MgCdGe2As4 in I-4 (at 2 GPa) was studied in vdW-DF2, where its average volume per atom equals 27.0 Å^3/atom. Within vdW-DF, H in Pa-3 (at 3 GPa) is found to have an average volume per atom of 7.8 Å^3/atom. Within GGA-PBEsol, Cd2YSbO6 in R3 is found to have an average volume per atom of 13.1 Å^3/atom. Within r²SCAN, Ga2Al3N5 in R3m is found to have an average volume per atom of 10.8 Å^3/atom. AgBiO3 in C2/m was studied in DFT-LDA, where its average volume per atom equals 14.7 Å^3/atom. Experiment gives AgBiO3 (R-3) a volume of 14.81 Å³/atom (diffraction). BaSr2Mg in P4/mmm was studied in GGA-PBEsol, where its average volume per atom equals 45.6 Å^3/atom. Within rVV10, NbSn2S2Se4 in P3m1 is found to have an average volume per atom of 24.4 Å^3/atom. Y3NbN4 in Cmmm was studied in GGA-PBEsol, where its average volume per atom equals 13.0 Å^3/atom. Within r²SCAN, Sr2AuP in R3m is found to have an average volume per atom of 31.9 Å^3/atom. Within PET-MAD-S 1.6 (machine-learned potential), ZrZn7 in Fm-3m is found to have an average volume per atom of 16.1 Å^3/atom. LaIrSb in I4_1md was studied in MS-PBEl, where its average volume per atom equals 24.9 Å^3/atom. Within HSE, Ni2PtPd in P4/mmm is found to have an average volume per atom of 13.6 Å^3/atom. SiC in Cm was studied in GFN1-xTB (tight binding) (remark: doubtful: it relaxed to a cell whose proportions differ from the given one's by over 8%), where its average volume per atom equals 11.2 Å^3/atom. In the lab, SiC (R3m) shows a volume of 10.35 Å³/atom (diffraction). Sb4Te4SeS in P2/m was studied in r2SCAN+rVV10, where its average volume per atom equals 30.4 Å^3/atom. Within BLYP, Rb2ZrCl6 in R-3 is found to have an average volume per atom of 33.9 Å^3/atom. In experiments on Rb2ZrCl6 (Fm-3m), the volume is 29.29 Å³/atom (diffraction). tetragonal perovskite BaTiO3 (-1.6% equibiaxial strain in (110)) was studied in GGA-PBEsol, where its average volume per atom equals 12.4 Å^3/atom. When unstrained BaTiO3 (P4mm) is measured, the volume is 12.86 Å³/atom (diffraction). Within GGA-PBEsol, Sr2Bi2Se7 in Imma is found to have an average volume per atom of 29.8 Å^3/atom. Pb4GeS4Se in R3m was studied in GGA-PBEsol, where its average volume per atom equals 24.8 Å^3/atom. NbRuC in P3m1 was studied in PET-MAD-S 1.6 (machine-learned potential), where its average volume per atom equals 12.9 Å^3/atom. Au4SnGe3As4 in P1 was studied in r²SCAN, where its average volume per atom equals 22.6 Å^3/atom. Within AM05, CaBi2HfO6 in R3 (at 6 GPa) is found to have an average volume per atom of 14.1 Å^3/atom. Heusler YCu2In in Fm-3m was studied in HSE, where its average volume per atom equals 18.3 Å^3/atom. As measured, it has a volume of 17.98 Å³/atom (diffraction). Sr3GaO in Pm-3m was studied in r²SCAN, where its average volume per atom equals 27.0 Å^3/atom. B2AsSb in R3m (uniaxial strain ∥ [1-100]: -1.5%) was studied in DFT-LDA, where its average volume per atom equals 15.1 Å^3/atom. Within GGA-PBEsol, CoSi in C2/m is found to have an average volume per atom of 10.6 Å^3/atom. Within r²SCAN, LiRuF6 in P312 (-1.2% equibiaxial strain in (0001)) is found to have an average volume per atom of 11.6 Å^3/atom. Within GGA-PBEsol, Cd2SSe in Pmc2_1 is found to have an average volume per atom of 26.4 Å^3/atom. Within PET-OMat-S (machine-learned potential), CuSc4AlTe8 in P-42m is found to have an average volume per atom of 36.0 Å^3/atom. Ac2SeSBr2 in P-4m2 (+0.5% equibiaxial strain in (001)) was studied in PET-OMat-S (machine-learned potential), where its average volume per atom equals 33.8 Å^3/atom. Within PET-MAD-S 1.6 (machine-learned potential), AgGaPH in P3m1 is found to have an average volume per atom of 16.2 Å^3/atom. Cs2Sn2Te5S in P1 was studied in r²SCAN, where its average volume per atom equals 42.3 Å^3/atom. In4AlSb5 in R3m was studied in r²SCAN, where its average volume per atom equals 34.0 Å^3/atom.